crystal, symmetry, system, method, remark, volume [Å³/atom], experimental value
orthorhombic CCu3Se, #47, uniaxial [100] strain of +1%, SevenNet-l3i5 (machine-learned potential), -, 14.1, -
B20 FeSi, -, under an applied pressure of 12 GPa, r2SCAN, -, 10.3, -
bcc Sn, -, under an applied pressure of 0.5 GPa, SCAN, -, 26.4, Sn (I41/amd) at ambient pressure: volume = 27.05 Å³/atom (diffraction)
AlB2-type B2Hf, #191, uniaxial [0001] strain of -1.5%, r2SCAN, -, 9.8, unstrained B2Hf (P6/mmm): volume = 9.90 Å³/atom (diffraction)
ZnS, P6422, -, PBE, -, 18.2, "ZnS (16-layer polytype, P63mc): volume = 19.78 Å³/atom (diffraction)"
L12 Pd3Ti, #221, -, PBEsol, -, 14.4, volume = 13.94 Å³/atom (diffraction)
rhombohedral Co-Al compound CoAl, #166, antiferromagnetic order between adjacent (10-11) planes, PBE, -, 12.2, -
monoclinic Ge3O8Si, #5, (010) in-plane biaxial strain of +1.6%, PBE, -, 15.9, -
hexagonal zirconium silicide ZrSi, #194, (0001) in-plane biaxial strain of +1.6%, PET-OMat-S (machine-learned potential), -, 21.2, unstrained ZrSi (Cmcm): volume = 17.49 Å³/atom (diffraction)
tetragonal Mo-Ag-Cu compound Mo2Ag2Cu, #107, -, EAM (force field), doubtful: it relaxed to a cell whose proportions differ from the given one's by over 8%, 16.4, -
Li2NbSbO6, R3, -, SevenNet-0 (machine-learned potential), -, 10.9, -
SnSi3O8, Pmm2, -, PET-MAD-S 1.6 (machine-learned potential), -, 8.9, -
WRu, P4/mmm, -, PBE, -, 15.0, -
trigonal gallium aluminum nitride GaAlN2, #156, -, PBE, -, 11.2, -
orthorhombic GeO8Si3, #71, -, PBE, -, 8.5, -
InAl2P3, P3m1, -, PET-OMAD-S (machine-learned potential), -, 22.0, -
cubic ruthenium silicide Ru3Si, #225, -, SevenNet-l3i5 (machine-learned potential), -, 13.6, -
Al3PAs2, I-4m2, -, PBE, -, 22.6, -
YAl2, Fd-3m, -, MACE-MPA-0 (machine-learned potential), -, 20.4, -
tetragonal Cs-Rb compound CsRb, #123, (100) in-plane biaxial strain of +3%, PW91, -, 107.2, -
monoclinic tin hafnium oxide Sn3HfO8, #3, -, MACE-MPA-0 (machine-learned potential), -, 12.4, -
TiSi2O6, C222, -, PBE, -, 16.1, -
fluorite-type PtAl2, Fm-3m, -, PBEsol, -, 17.2, volume = 17.20 Å³/atom (diffraction)
PtNiSi, Amm2, -, MACE-MPA-0 (machine-learned potential), -, 13.2, -